We ran PBE on Li<sub>3</sub>Hg (Fm-3m) and found that its net magnetic moment μ is 0.0 μ_B/atom. When RbAgTe (P4/nmm) is calculated with HSE06, the calculated band gap is 1.7 eV. When LiBa<sub>2</sub>PtO<sub>6</sub> (Fm-3m) is calculated with r²SCAN, the net magnetic moment μ is 0.0 μ_B/atom. We ran PBE on Sc3Zr2TiSi4 (P-4n2) and found that its volume per atom is 18 A^3/atom. We ran PBE on BaB<sub>2</sub>O<sub>3</sub>F<sub>2</sub> (P31m) and found that its density is 4.50 g/cc, its energy relative to competing phases is 19 meV/atom and its cohesive energy of the solid is 6.19 eV/atom. When cobaltous bromide (I-42d) is calculated with r²SCAN, the formation energy per atom is -0.6 eV/atom. In the lab, CoBr2 (P-3m1) shows a formation enthalpy of -52.8 kcal/mol (298 K). We ran r²SCAN on Gd<sub>2</sub>CuP<sub>2</sub> (P6<sub>3</sub>/mmc) and found that its formation energy per atom is -1.4 eV/atom. We ran r²SCAN+rVV10 on CoMn<sub>3</sub>Te<sub>4</sub> (I-42m) and found that its calculated band gap is 0.2 eV. We ran PBE on ZnS2O7 (P21) and found that its formation energy per atom is -1.3 eV/atom. When BaU3Te5 (Cmcm) is calculated with PBE, the maximum local moment m<sub>max</sub> is 2.68 Bohr magnetons, the μ<sub>0M</sub> is 0.36 T, the abs(P(E<sub>F</sub>)) is 82 % and the min(E<sub>non</sub>-FM) − E<sub>FM</sub> is 5 meV per magnetic atom. When NaMnAs (Pnma) is calculated with r²SCAN+rVV10, the maximum local moment m<sub>max</sub> is 4.05 Bohr magnetons, the μ<sub>0M</sub> is 0.00 T and the min(E<sub>non</sub>-FM) − E<sub>FM</sub> is -310 meV per magnetic atom. In the lab, NaMnAs (P4/nmm) shows an ordered moment of 4.01 μB (for Mn, at 14 K, by neutron diffraction). We ran HSE06 on NaMnPd<sub>2</sub>O<sub>6</sub> (C2/m) and found that its calculated band gap is 2.4 eV. When Li<sub>2</sub>ReO<sub>3</sub> (P4/mmm) (transition: Néel) is calculated with PBE linear response, mean field, the Néel temperature in the mean-field approximation (linear response) is 1267 K. We ran r²SCAN on CsLiAs<sub>2</sub>O<sub>6</sub> (P1) and found that its net magnetic moment μ is 0.0 μ_B/atom. We ran r²SCAN on TlAgS (Pnma) and found that its calculated minimum direct energy gap is 0.66 eV. When Tl2Be3S4 (C222) is calculated with HSE06, the calculated minimum direct energy gap is 1.83 eV.